Simulation summary

When CsLi3Gd2Te5 (space group Cmcm) is calculated with PBE+U, the net spin moment is 0.00 μ_B/atom. We ran DFT-LDA on Ag3Cu3Sn2 (space group Pmm2) (-1% biaxial strain in the (001) plane) (remark: doubtful: the k-mesh, or the interpolation on it, may be too coarse) and found that its D(E) averaged from about 0.2 eV below to about 0.2 eV above E_F is 0.264 states/eV per atom. We ran DFT (PBEsol) on cadmoselite (CdSe) (-1.6% biaxial strain in the (11-20) plane) and found that its cell volume per atom is 27.9 Å³ per atom. When unstrained CdSe (P63mc) is measured, the volume is 28.05 Å³/atom (diffraction). We ran DFT (PBEsol) on Mg2CdBeS4 (space group Cm) and found that its hole effective mass (harmonic mean over directions) is 0.624 mₑ, its Voigt–Reuss–Hill shear modulus is 21.86 GPa, its aggregate Young's modulus Y (VRH) is 58.92 GPa, its ν_VRH is 0.347 and its longitudinal sound velocity v_l (polycrystalline) is 5.597 km s⁻¹. When MoSeTe (space group P63mc) is calculated with MACE-MPA-0+D3(BJ) (machine-learned potential), the cell volume per atom is 22.4 Å³ per atom. We ran DFT (PBEsol) on AlCu (space group P-6m2) (+1% uniaxial strain along [1-100]) and found that its D(E) averaged from about 0.2 eV below to about 0.2 eV above E_F is 0.245 states/eV per atom, its avg. Fermi velocity v_F is 8.322 10⁵ m/s, its energy relative to the unstrained structure is 0.893 meV atom⁻¹ and its uniaxial stress (tension positive) is 1.193 GPa. When Pb3Mg2S4Se (space group R3m) is calculated with DFT (PBE), the hole effective mass (harmonic mean over directions) is 0.265 mₑ. When Pb4C3Ge (space group P-4m2) (+2% biaxial strain in the (001) plane, other dimensions held) is calculated with SevenNet-0 (machine-learned potential) (remark: doubtful: it relaxed to a cell whose proportions differ from the given one's by over 8%), the energy relative to the unstrained structure is 7.250 meV atom⁻¹ and the mean in-plane stress (negative in compression) is 2.527 GPa. When TiTaVSi6 (space group P2) (+3% uniaxial strain along [010]) is calculated with vdW-DF-cx, the D(E) averaged from about 0.2 eV below to about 0.2 eV above E_F is 0.322 states/eV per atom. When half-Heusler MgCuBi (+1.5% biaxial strain in the (110) plane) is calculated with PET-OMAD-S (machine-learned potential), the cell volume per atom is 21.6 Å³ per atom. We ran rev-vdW-DF2 on Sn8S3Se3Te2 (space group Pm) (-3% uniaxial strain along [100]) and found that its energy relative to the unstrained structure is 1.982 meV atom⁻¹ and its uniaxial stress (tension positive) is -0.766 GPa. We ran DFT (PBEsol) on Cs2AgInCl6 double perovskite (-1% uniaxial strain along [111]) and found that its cell volume per atom is 27.9 Å³ per atom. When unstrained Cs2AgInCl6 (Fm-3m) is measured, the volume is 28.68 Å³/atom (213 K, diffraction).